{"formula": "ilmenite-type magnesium metagermanate", "case": "+0.5% uniaxial strain parallel to [0001]", "xc": "rigid-ion Morse (force field)", "volume per atom [Å³/atom]": 10.0, "expt.": "unstrained MgGeO3 (R-3): volume 9.67 Å³/atom (diffraction)"}
{"formula": "tetragonal Bi1 Li2 Mg2 Sb1", "sg": "#99", "xc": "DFT (PBEsol)", "stiffness matrix element C13 [GPa]": 13.58, "stiffness matrix element C33 [GPa]": 56.19, "stiffness matrix element C44 [GPa]": 10.03, "Voigt-Reuss-Hill Poisson ratio ν_VRH": 0.280, "polycrystalline P-wave velocity [km/s]": 3.264, "isotropic aggregate V_S [km/s]": 1.805}
{"formula": "orthorhombic Al3 Ru4 Si1", "sg": "#47", "xc": "LDA+SOC", "computed band-gap energy [eV]": 0.00}
{"formula": "LaHS2", "sg": "P21/m", "case": "-3% uniaxial strain along [100], other dimensions held", "xc": "DFT (PBEsol)", "E_strain [meV/atom]": 5.803, "uniaxial stress σ (positive in tension) [GPa]": -2.966}
{"formula": "B2 rhodium aluminide", "sg": "#221", "xc": "optPBE-vdW", "N(E) within ~0.2 eV of E_F [states/eV per atom]": 0.341, "⟨v_F⟩ [10⁵ m/s]": 4.986}
{"formula": "rhombohedral Ga2 S1 Te1", "sg": "#160", "case": "pressurized to 2 GPa", "xc": "HSE06+D3(BJ)", "computed band-gap energy [eV]": 1.15}
{"formula": "rhombohedral Al2 Bi1 Li1 O6", "sg": "#146", "xc": "GW (G0W0 from HSE06)", "computed band-gap energy [eV]": 3.57}
{"formula": "monoclinic Ag2 Br4 Pb1", "sg": "#12", "case": "ε_biax = +0.75% in the (010) plane", "xc": "GFN1-xTB (tight binding)", "remark": "doubtful: it relaxed to a cell whose proportions differ from the given one's by over 8%; without LO-TO splitting", "highest Γ-point phonon frequency [1/cm]": 176}
{"formula": "Ag3LuBr6", "sg": "R3", "xc": "SevenNet-l3i5 (machine-learned potential)", "frequency of the lowest Γ-point optical mode (negative values denote imaginary frequencies) [1/cm]": 29.81}
{"formula": "monoclinic La4 N2 S3", "sg": "#15", "case": "+1.5% uniaxial strain parallel to [010]", "xc": "DFT (r2SCAN)", "volume per atom [Å³/atom]": 23.9}
{"formula": "tetragonal Ca1 Ge1 Ru2 Si1 Sr1", "sg": "#99", "xc": "hybrid DFT (HSE06)", "N(E) within ~0.4 eV of E_F [states/eV per atom]": 0.242, "maximum zone-centre vibrational frequency of the computational cell [1/cm]": 384.4, "energy relative to the composition-weighted average of SrCaRu2Ge2 and SrCaRu2Si2 in their P4mm forms [meV/atom]": -5.234}
{"formula": "Ta5Fe", "sg": "P4/mmm", "case": "-1.2% biaxial strain in the (100) plane", "xc": "DFT-LDA", "N(E) within ~0.2 eV of E_F [states/eV per atom]": 0.871, "spin polarization near the Fermi level [%]": 2.73, "maximum local spin moment [μ_B]": 0.543}
{"formula": "CaLa2Mg", "sg": "P4mm", "xc": "DFT-LDA", "N(E) within ~0.2 eV of E_F [states/eV per atom]": 1.247, "⟨v_F⟩ [10⁵ m/s]": 2.710}
{"formula": "orthorhombic Al1 Cr2 Fe1", "sg": "#47", "xc": "PBEsol+DMFT", "maximum long-time d-shell magnetic moment in the paramagnetic phase [μ_B]": 0.536, "largest instantaneous d-shell magnetic moment [μ_B]": 2.057, "QP mass enhancement": 1.575}
{"formula": "tetragonal Cd1 Hg2 Te4 Zn1", "sg": "#82", "xc": "DFT (r2SCAN)", "frequency of the lowest Γ-point optical mode (negative values denote imaginary frequencies) [1/cm]": 23.82, "orientation-averaged phonon thermal conductivity at room temperature [W/(m K)]": 1.160, "lattice thermal conductivity κ_⊥ (normal to c) at room temperature [W/(m K)]": 1.188, "c-axis phonon thermal conductivity κ_ph at room temperature [W/(m K)]": 1.102, "average κ_L at room temperature (isotopically pure) [W/(m K)]": 1.162}
{"formula": "trigonal S3 Sn1 Ta1 Te1", "sg": "#156", "xc": "DFT-LDA", "ΔE_f [eV atom⁻¹]": -0.64}
{"formula": "SrMgSe4", "sg": "I222", "xc": "DFT (r2SCAN)", "computed band-gap energy [eV]": 1.39}
{"formula": "ZrNi2As2", "sg": "I4/mmm", "xc": "hybrid DFT (HSE06)", "remark": "without LO-TO splitting", "highest Γ-point phonon frequency [1/cm]": 281}
{"formula": "trigonal Cd3 Hg1 S2 Te2", "sg": "#156", "case": "same cell size and shape as HgZn3S2Te2", "xc": "WC", "computed band-gap energy [eV]": 0.00}
{"formula": "AlOCl", "sg": "Pmmn", "xc": "AFQMC", "E_coh [eV atom⁻¹]": 5.238}
{"formula": "rhombohedral F6 Fe1 In1", "sg": "#148", "xc": "DFT (PBEsol)", "remark": "not the ground state", "electron band mass [mₑ]": 3.74}
{"formula": "rhombohedral Rh3 Si1 Y2", "sg": "#166", "xc": "optB88-vdW", "N(E) within ~0.2 eV of E_F [states/eV per atom]": 0.525}
{"formula": "hexagonal Na3 P2 Sb1 Sr3", "sg": "#189", "xc": "DFT (PBEsol)", "volume per atom [Å³/atom]": 26.6}
{"formula": "spinel MnV2O4", "case": "same cell size and shape as ZnV2O4", "xc": "DFT (r2SCAN)", "net magnetic moment μ [μB/atom]": 1.29, "expt.": "unstrained MnV2O4 (spinel, Fd-3m): saturation moment per atom 0.293 μB (4 K)"}
{"formula": "tetragonal Ca1 Nb1 P1", "sg": "#129", "case": "same cell size and shape as CaZrP", "xc": "DFT-LDA", "N(E) within ~0.2 eV of E_F [states/eV per atom]": 0.938}
{"formula": "tetragonal Cd1 Gd1 Ge2 Pt1", "sg": "#119", "xc": "DFT (PBEsol)", "isotropic aggregate V_S [km/s]": 1.992, "Debye temperature from elastic wave velocities [K]": 248.5}
{"formula": "tetragonal I1 In2 La1 O4", "sg": "#123", "xc": "MACE-MPA-0 (machine-learned potential)", "volume per atom [Å³/atom]": 18.0}
{"formula": "orthorhombic Al1 In4 Sb5", "sg": "#44", "xc": "PET-OMAD-S (machine-learned potential)", "bulk elastic modulus [GPa]": 41}
{"formula": "Cu2O", "sg": "Cmcm", "xc": "SevenNet-0 (machine-learned potential)", "remark": "doubtful: it relaxed to a cell whose proportions differ from the given one's by over 8%", "volume per atom [Å³/atom]": 12.5, "expt.": "Cu2O (Pn-3m): volume 12.97 Å³/atom (diffraction)"}
{"formula": "monoclinic As1 Bi1 P1 Sb1 Ti4", "sg": "#10", "xc": "hybrid DFT (HSE06)", "remark": "without LO-TO splitting", "highest Γ-point phonon frequency [1/cm]": 468}
{"formula": "rhombohedral Se3 Sn1 Te1 Zn3", "sg": "#160", "xc": "mBEEF", "N(E) within ~0.2 eV of E_F [states/eV per atom]": 0.168}
{"formula": "rhombohedral Al2 Ca3 Te6", "sg": "#146", "xc": "PBEsol+D3", "volume per atom [Å³/atom]": 35.3}